Crystal  Symmetry  Case  Theory  Result  lab value
tetragonal Fe<sub>2</sub>N<sub>2</sub>Ti<sub>3</sub>  I4/mmm  double counting: fixed, bands: r2scan, kelvin: 600  r2SCAN+DMFT at 600 K with a fixed double counting, paramagnetic  DMFT spectral gap in the paramagnetic state 0.0 eV; DMFT mass enhancement 1.26; DMFT-calculated electronic heat capacity coefficient per f.u. 8.3 mJ/(mol K²); maximum persistent local magnetic moment along one axis in the paramagnetic state (DMFT) 0.15 μ_B; highest DMFT-calculated instantaneous local moment along the quantization axis 1.62 μ_B  -
monoclinic AlInNi<sub>2</sub>O<sub>5</sub>  C2/m  -  r2SCAN+U  density 5.99 g/cm³; energy relative to the most stable decomposition products 46 meV atom⁻¹  -
Sc2MoN  P-1  -  r2SCAN  enthalpy of formation -1.1 eV per atom  -
Li4NbV2Mo5N12  P321  -  r2SCAN  average volume per atom 9 A^3/atom  -
NiInO3  R3  -  r2SCAN+U  density 6.92 g/cm³; energy relative to the most stable decomposition products 78 meV atom⁻¹  -
BaS2  C2/c  -  HSEsol  computed band-gap energy 2.6 eV  BaS2 (C2/c): band gap = 2.72 eV (nanostructure, diffuse reflectance)
magnesite (CMgO<sub>3</sub>)  -  -  r2SCAN+rVV10  average volume per atom 9 A^3/atom  volume = 9.31 Å³/atom (297 K, diffraction)
MnFeO(PO4)  C2/c  -  r2SCAN+U  transport spin polarization for the optimal current direction 0.00 %; largest altermagnetic splitting between spin-up and spin-down bands 0.00 eV; average AM spin splitting 0.000 eV; E(lowest non-altermagnetic order) − E(lowest altermagnetic order) -4.8 meV per magnetic atom  -
monoclinic Ga<sub>2</sub>MgMoS<sub>6</sub>  C2/c  -  r2SCAN  average volume per atom 20 A^3/atom  -
CeTaC2  R-3m  -  the RPA on the bulk modulus (on r2SCAN's orbitals)  B<sub>0</sub> (RPA) 222 GPa  -
orthorhombic CuIrTi<sub>6</sub>  Pmna  -  r2SCAN  density 7.23 g/cm³; energy relative to the most stable decomposition products 14 meV atom⁻¹; cohesive energy 5.23 eV per atom; Fermi-level density of states 0.82 per eV per atom  -
triclinic CO<sub>4</sub>Ta  P1  -  r2SCAN+rVV10  density 4.98 g/cm³; energy relative to the most stable decomposition products 86 meV atom⁻¹; cohesive energy 6.83 eV per atom; Fermi-level density of states 0.01 per eV per atom  -
CaMg5Bi3  P2/m  -  r2SCAN  density 5.11 g/cm³; energy relative to the most stable decomposition products 37 meV atom⁻¹; cohesive energy 2.39 eV per atom; Fermi-level density of states 0.10 per eV per atom  -
monoclinic AlF<sub>7</sub>Mn  P2<sub>1</sub>/c  -  r2SCAN+U  enthalpy of formation -3.1 eV per atom  -
rhombohedral SbSe<sub>3</sub>  R-3  -  r2SCAN+rVV10  net spin moment 0.0 μB/atom  -
orthorhombic LiLuO<sub>2</sub>  Pnma  -  r2SCAN  average volume per atom 12 A^3/atom  -